With GGA-PBE, we obtain for C$_2$GaMn$_6$Zn in No. 225 a mean atomic volume of 11 Å^3/atom.
Calculations on I$_2$NbSe$_2$ in No. 12 with r²SCAN+D4 yield a mean atomic volume of 31 Å^3/atom.
With r²SCAN+rVV10, we obtain for TaTcO4Cl4 in Cmm2 a mean atomic volume of 21 Å^3/atom.
With r²SCAN+rVV10, we obtain for Cl$_7$CrTa in No. 131 a mean atomic volume of 27 Å^3/atom.
With r²SCAN+U, we obtain for Li7Fe9O16 in P222 a mean atomic volume of 9 Å^3/atom.
With HSE, we obtain for AgPSr in No. 194 a mean atomic volume of 24 Å^3/atom.
Calculations on LaMn$_4$Sn$_2$ in No. 129 with r²SCAN yield a mean atomic volume of 21 Å^3/atom.
Calculations on 3R-AgNiO2 in R-3m with r²SCAN+U yield a mean atomic volume of 11 Å^3/atom. In experiments on it, the volume is 11.45 Å³/atom (diffraction).
With GGA-PBE, we obtain for Hg$_3$Na$_5$ in No. 65 a mean atomic volume of 28 Å^3/atom.
With r²SCAN, we obtain for double perovskite GdO$_6$SbSr$_2$ a mean atomic volume of 14 Å^3/atom.
With HSE, we obtain for HRbSe$_2$V$_2$ in No. 123 a mean atomic volume of 21 Å^3/atom.
With r²SCAN+D4, we obtain for HgSi2H6 in Pnnm a mean atomic volume of 14 Å^3/atom.
With GGA-PBE, we obtain for BaIr$_2$P$_2$ in No. 139 a mean atomic volume of 20 Å^3/atom. Experimentally, it has a volume of 19.58 Å³/atom (diffraction).
Calculations on Hg$_4$MnTe$_5$ in No. 82 with r²SCAN+rVV10 yield a mean atomic volume of 34 Å^3/atom.
With GGA-PBE, we obtain for B$_8$UY in No. 65 a mean atomic volume of 10 Å^3/atom.
With HSE06+D3, we obtain for BiClO$_2$Zn in No. 4 a mean atomic volume of 19 Å^3/atom.
With GGA-PBE, we obtain for BaKSb in No. 62 a mean atomic volume of 44 Å^3/atom.
With HSEsol, we obtain for rubidium auride in No. 221 a mean atomic volume of 34 Å^3/atom. When RbAu (Pm-3m) is measured, the volume is 34.41 Å³/atom (293 K, diffraction).
Calculations on platinum cobaltate in No. 166 with r²SCAN+U yield a mean atomic volume of 10 Å^3/atom.
Calculations on BaSrTiO4 in P-1 with r²SCAN yield a mean atomic volume of 17 Å^3/atom.
Calculations on Cl$_6$CrK$_2$V in No. 87 with r²SCAN+U yield a mean atomic volume of 24 Å^3/atom.
With r²SCAN+rVV10, we obtain for RbAuS in P21/m a mean atomic volume of 31 Å^3/atom. Measurements on RbAuS (Cmcm) find a volume of 29.63 Å³/atom (diffraction).
Calculations on AlInO$_3$ in No. 12 with r²SCAN yield a mean atomic volume of 12 Å^3/atom.
With r²SCAN+U, we obtain for dibarium ferrite in No. 166 a mean atomic volume of 17 Å^3/atom.